First-principles data

orthorhombic Zn₅Hg₂SeTe₆ (Imm2); DFT-r2SCAN; harmonic mean of the directional hole effective masses 0.367 mₑ
α-CsPbI3 (Pm-3m); revPBE; B0 13 GPa [experimental value: CsPbI3 (Pnma): bulk modulus = 14 GPa (powder, synchrotron XRD in a diamond anvil cell)]
tetragonal Cs₂Cu₂TiSe₄ (P4₂/mcm); DFT-PBE (remark: doubtful); harmonic mean of the directional hole effective masses 1.072 mₑ
Ba2TiSnO6 (Amm2), -2% uniaxial strain along [001]; DFT-r2SCAN; V/N 13.5 Å^3/atom
trigonal PbSi₅C₃Ge₃ (P3m1); GFN1-xTB (tight binding); V/N 17.7 Å^3/atom
tetragonal SrNbO₂Se (P4/mmm), 10 GPa; revTPSS (remark: doubtful); density of states within about 0.2 eV of the Fermi energy 0.266 states/eV per atom
monoclinic RhPtAl₂ (C2/m); DFT-r2SCAN; V/N 14.4 Å^3/atom
tetragonal Na₂ZnHgBr₆ (P4/mmm), 4.5 GPa; PET-OMAD-S (machine-learned potential); V/N 27.0 Å^3/atom
orthorhombic GaSb (gallium(III) antimonide) (Cmcm); PET-MAD-S 1.6 (machine-learned potential); heat of formation 0.07 eV atom⁻¹ [experimental value: GaSb (F-43m): formation enthalpy = -9.9 kcal/mol, or -0.215 eV/atom (298 K)]
monoclinic Mg₅CdO₆ (P2/m); DFT-PBE; V/N 10.3 Å^3/atom
trigonal HfSnS₃Se (P3m1); rev-vdW-DF2; harmonic mean of the directional hole effective masses 0.318 mₑ
orthorhombic Cd₂MoC₂ (Imm2); DFT-PBE; V/N 19.3 Å^3/atom
triclinic AuIn₂Sb₂ (P1̄), -0.75% isotropic strain within the (001) plane; PET-OMAD-S (machine-learned potential); V/N 24.4 Å^3/atom
monoclinic WP₂ (tungsten diphosphide) (C2/m), +1% uniaxial deformation along [001]; DFT-PBE; V/N 14.9 Å^3/atom [experimental value: unstrained WP2 (C2/m): volume = 14.60 Å³/atom (diffraction)]
orthorhombic TiTa₂NbC₄ (Cmmm); DFT (LDA); density of states within about 0.2 eV of the Fermi energy 0.325 states/eV per atom
monoclinic Au₂WS₄ (C2/m); rev-vdW-DF2; density of states within about 0.4 eV of the Fermi energy 0.318 states/eV per atom; ΔE relative to the P4̄2m configuration 91.82 meV atom⁻¹